Simulation summary

[r2SCAN meta-GGA] rhombohedral Ca4MnO6 (space group R-3c): magnetic moment = 0.00 μB/atom
[r2SCAN meta-GGA] monoclinic Li6Cu5CoO12 (space group C2/m): formation energy = -1.32 eV/atom
[r2SCAN meta-GGA] LiMgAuIn (space group F-43m): magnetic moment = 0.00 μB/atom
[r²SCAN, for one domain at 0 K] rhombohedral PbZrO3 (space group R3c): size of the longitudinal piezoelectric coefficient d along c = 25.8 pC/N
[r²SCAN+rVV10] CsCl-type PdAl: volume = 14.1 Å³/atom
[a learned potential, which relaxed it where DFT didn't] rhombohedral CsPd3Bi4 (space group R-3m): volume, as a learned potential alone relaxes it = 31.14 Å³ per atom, formation energy, as a learned potential alone relaxes it = -0.260 eV per atom, energy above rivals, as a learned potential alone relaxes it = 91 meV per atom
[DD-r²SCANH with spin-orbit coupling] tetragonal BaSe3 (space group P-42_1m): excess of the least direct gap over the band gap by DD-r2SCANH = 0.08 eV
[r2SCAN meta-GGA] monoclinic NaBiTi2O6 (space group P2_1): computed band gap = 2.77 eV [measured: Bi0.5Na0.5TiO3 (rhombohedral perovskite, R3c): band gap = 3.3 eV]